First-principles data

When bulk CdO (rocksalt, Fm-3m) is measured, the band gap is 0.84 eV (300 K, indirect).
Q: What does LDA give for the (001) facet of monteponite (CdO) (t_film = 11.7 Å)?
A: The calculated band gap is 0.00 eV.

Task: estimate the LDA result for the (110) surface of YLuN2 [P4/mmm] (9.5 Å film) (remark: doubtful: the gap is so narrow that the bands may be crossed or inverted).
Answer: calculated band gap 0.06 eV

In the lab, bulk SiO2 (P42/mnm) shows an optical gap of 8.75 eV (single crystal, 290 K, optical absorption threshold).
Task: estimate the HSE06@PBE result for the (110) facet of stishovite (SiO₂) (t_film = 5.9 Å).
Answer: calculated band gap 6.00 eV

Task: estimate the r2SCAN result for tetragonal NiAgSrAs₂ [I-4m2, tetragonal].
Answer: calculated band gap 0.00 eV

Q: What does LDA give for tetragonal ordered Zr₀.₂₅Ti₀.₇₅O₂ [I-42m, tetragonal]?
A: The calculated band gap is 2.39 eV.

Task: estimate the PBE result for trigonal AlScP₂ [P3m1, trigonal].
Answer: calculated band gap 1.67 eV

Q: What does RPBE give for the (001) facet of monoclinic PdPtGeSi [P2₁/m, monoclinic] (t_film = 12.2 Å)?
A: The calculated band gap is 0.00 eV.

Task: estimate the PBEsol result for the (10-10) facet of hexagonal Ga₂Ca [P6₃/mmc, hexagonal] (t_film = 7.7 Å).
Answer: calculated band gap 0.00 eV